First-principles data

Cd1 Nb1 Pt2 in P4/mmm, #123 was studied in BEEF-vdW (remark: without LO-TO splitting), where its highest phonon wavenumber at q = 0 (without LO–TO splitting) equals 216 cm^-1.
Within PBEsol0, F1 Mg1 O4 P1 Sr1 in C2/c, #15 is found to have a computed minimum vertical band gap of 8.239 eV, a Voigt–Reuss–Hill shear modulus of 49.03 GPa, a Young's modulus E in the Hill approximation of 126.6 GPa, a Poisson's ratio (Voigt–Reuss–Hill average) of 0.291, a speed of sound (longitudinal, polycrystalline) of 6.503 km s⁻¹ and a speed of sound (shear waves, polycrystal) of 3.532 km s⁻¹.
Al6 Ga2 Ru1 in P-62m, #189 was studied in HISS, where its computed bandgap energy equals 0.00 eV.
Al1 Ga1 N5 Y3 in R3m, #160 was studied in PBEsol0+SOC, where its computed minimum vertical band gap equals 3.277 eV.
2H-CuGaO<sub>2</sub> in P6<sub>3</sub>/mmc, #194 was studied in r2SCAN+D3(BJ)-ATM, where its atomic volume equals 10.8 A^3/atom. As measured, CuGaO2 (R-3m) has a volume of 11.32 Å³/atom (diffraction).
Ge1 K2 Mg1 S4 in I-42m, #121 was studied in MS-B86bl (remark: doubtful), where its direction-averaged hole mass m<sub>h</sub> (harmonic mean) equals 1.718 m_e.
Bi1 Ca2 I1 in R-3m, #166 was studied in optB88-vdW, where its atomic volume equals 35.9 A^3/atom.
rhombohedral CdSnO<sub>3</sub> (uniaxial strain ε = +0.75% along [11-20]) was studied in r2SCAN, where its cell parameter a equals 5.473 Å, its unit cell dimension c equals 14.99 Å, its mass density equals 7.114 g/cc, its ⟨d<sub>NN</sub>⟩ equals 2.088 Å, its shortest Sn nearest-neighbour distance equals 2.051 Å and its distance from Sn to its farthest first-shell neighbor equals 2.118 Å. As measured, unstrained CdSnO3 (R-3) has a = 5.453, c = 14.96 Å. As measured, unstrained CdSnO3 (perovskite type, Pnma) has a density of 7.615 g/cm³ (X-ray cell volume).
Cu1 Pt3 in I4/mmm, #139 was studied in PBEsol, where its basal-plane ρλ equals 6.809 10⁻¹⁶ Ω m² and its (ρλ)_c equals 9.484 10⁻¹⁶ Ω m².
Cd1 In1 La2 in P4/mmm, #123 was studied in PET-MAD-S 1.6 (machine-learned potential), where its atomic volume equals 30.2 A^3/atom.
Cu1 Ga2 V1 in P4/mmm, #123 was studied in PET-OMAD-S (machine-learned potential) (remark: without LO-TO splitting), where its highest phonon wavenumber at q = 0 (without LO–TO splitting) equals 282 cm^-1.
Within HSE06, Hg1 O2 in Pa-3, #205 (P = 5 GPa) (remark: without LO-TO splitting) is found to have a highest phonon wavenumber at q = 0 (without LO–TO splitting) of 943 cm^-1.
Cs2CdH4 in I4/mmm was studied in WC, where its E<sub>f</sub> equals -0.28 eV per atom.
Within r2SCAN+D3(BJ), Hg1 S1 Te4 Zn4 in R3m, #160 is found to have an E<sub>f</sub> of -0.49 eV per atom.
Cu3AsSe3S in R3m was studied in MN15-L, where its near-Fermi-level density of states (DOS, window half-width ≈ 0.2 eV) equals 0.270 states/eV per atom.
Ni2 Si3 in P6<sub>3</sub>/mmc, #194 was studied in r2SCAN, where its near-Fermi-level density of states (DOS, window half-width ≈ 0.2 eV) equals 0.265 states/eV per atom.